Simulation summary

PBE+D3(BJ) gives a sheet of VHfS4 (P2/m) (1 layer) a computed electronic band gap of 0.00 eV.

PBEsol+D3(BJ) gives a 2D sheet of Sb2Te3 (R-3m) (3 ML) a computed electronic band gap of 0.25 eV. Measurements on bulk Sb2Te3 (layered quintuple-layer structure, R-3m) find a band gap of 0.2 eV (scanning tunneling spectroscopy).

HSE06@PBE gives a 2D sheet of ZrPtS2Se2 (Pm) (2 ML) a computed electronic band gap of 0.99 eV.

PBE predicts that the (11-20) facet of Zr4C3N (R-3m) (thickness t = 5.0 Å) has a computed electronic band gap of 0.00 eV.

PBE gives the (100) surface of In3Ga2 (I4/mmm) (3.4 Å film) a computed electronic band gap of 0.00 eV.

LDA gives the (11-20) surface of CdZnO2 (R3m) (6.9 Å film) a computed electronic band gap of 0.84 eV.

HSE06@PBE gives Bi4PO4Cl (C2/m) a computed electronic band gap of 0.87 eV.

HSE06 gives CuInTe2 (P3m1) a computed electronic band gap of 0.00 eV. Experiment gives CuInTe2 (I-42d) a band gap of 0.95 eV.